Computed values

formula & symmetry & theory & volume [Å³/atom] & expt. \\
\hline
Cs2MgH4 & I4/mmm & DFT-r2SCAN & 19.5 & Cs2MgH4 (Pnma): volume = 23.59 Å³/atom (diffraction) \\